DFT results

Crystal & Space group & measured & Theory & Energy of formation [eV per atom] \\
\hline
Li$_2$Ca & Fm$\bar{3}$m, #225 & Li2Ca (P63/mmc): formation enthalpy -8.701 kJ/mol (solution calorimetry in liquid Sn) & r2SCAN & 0.45 \\
NaFeZr$_2$F$_{11}$ & C2/m, #12 & - & r2SCAN & -3.59 \\
NaOH·2H$_2$O & I4mm, #107 & - & r2SCAN+rVV10 & -1.15 \\
NaC$_7$ & Cmmm, #65 & - & r2SCAN+rVV10 & 0.03 \\
CuMn$_2$S$_3$ & Cmc2$_1$, #36 & - & r2SCAN & -0.81 \\
B2 NdMg & - & - & PBE & -0.12 \\
LaPdP & P6$_3$/mmc, #194 & - & PBE & -1.32 \\
NaMn$_2$FeO$_6$ & Pmc2$_1$, #26 & - & r2SCAN & -1.85 \\